Simulation summary

r2SCAN0 run on MgCd4S2Se3 in Imm2, -3% biaxial strain in the (001) plane finished: computed smallest direct gap = 2.863 eV
B3PW91 run on B20 RuGe, uniaxially strained by -0.5% along [110] (remark: doubtful) finished: computed smallest direct gap = 1.094 eV [lab value: unstrained RuGe (B20 cubic, P213): band gap = 0.15 eV (ceramic, electrical resistivity)]
r2SCAN0 run on Ti2Ge5C7 in R3m, (0001) biaxial strain, ε = +1.2% finished: computed smallest direct gap = 3.171 eV
RS-DDH run on SnSc2SiO7 in Cm, in the unit cell of Sc2SnGeO7 finished: computed smallest direct gap = 6.794 eV
HSE06 run on MgCN2 in R-3m, uniaxially strained by -1% along [11-20] finished: computed smallest direct gap = 5.944 eV
PBE0@PBE run on B3 AlAs, 3 GPa finished: computed smallest direct gap = 3.780 eV [lab value: AlAs (F-43m) at ambient pressure: smallest direct gap = 3.1 eV]
HSE06 run on OsSi4P4 in P1, uniaxially strained by +1.5% along [010] finished: computed smallest direct gap = 2.638 eV
r2SCAN+rVV10 run on BiScO4 in C2/c finished: computed smallest direct gap = 1.377 eV
DD-r2SCANH run on pyrite-type GeN2 finished: computed smallest direct gap = 4.599 eV
HSE06 run on h-BN in P63/mmc, uniaxially strained by -0.75% along [1-100] finished: computed smallest direct gap = 6.044 eV [lab value: BN (hexagonal (layered), P63/mmc): smallest direct gap = 6.42 eV (film, 300 K, photocurrent excitation spectroscopy)]
PBEsol run on GaIn2Sc3N6 in P3m1, +3.38% [1-100]/[0001] shear strain finished: computed smallest direct gap = 1.260 eV
DD-r2SCANH run on RbAg2CuS2 in I4/mmm finished: computed smallest direct gap = 2.453 eV
sX-LDA run on Bi2Mg2Ba in I4/mmm finished: computed smallest direct gap = 0.513 eV
PBEsol run on RuRb2O2Cl4 in I4/mmm finished: computed smallest direct gap = 1.382 eV
HSE06 run on AlGa3As2Sb2 in Pmm2, in the unit cell of Ga3AlP2Sb2 finished: computed smallest direct gap = 0.986 eV
DD-PBE0 run on wurtzite MgSe in P63mc, uniaxially strained by +0.75% along [11-20] finished: computed smallest direct gap = 4.041 eV [lab value: unstrained MgSe (zinc blende, F-43m): band gap = 4.05 eV (300 K)]
BEEF-vdW run on ZnCd2PbSe4 in Pm finished: computed smallest direct gap = 1.222 eV
TASK run on LiAgGa2S4 in I-42m, -1.2% biaxial strain in the (001) plane finished: computed smallest direct gap = 2.839 eV
HISS run on NbAg2AsO6 in P-1 finished: computed smallest direct gap = 4.326 eV
evGW@r2SCAN run on LaBiO4 in C2/c finished: computed smallest direct gap = 3.316 eV
B1WC run on MgZn2O3 in I4/mmm, +1.6% biaxial strain in the (001) plane, other dimensions held finished: computed smallest direct gap = 3.881 eV [lab value: MgZn2O3 (alloy, P63mc): band gap = 3.99 eV (film, optical transmission)]
LDA run on CaBe5As4 in P-3m1 finished: computed smallest direct gap = 1.272 eV
LDA run on AlGaN2 in R-3m, uniaxially strained by +0.8% along [11-20] finished: computed smallest direct gap = 2.517 eV
DD-r2SCANH run on cubic perovskite MgRbCl3, (110) biaxial strain, ε = +0.5% finished: computed smallest direct gap = 8.243 eV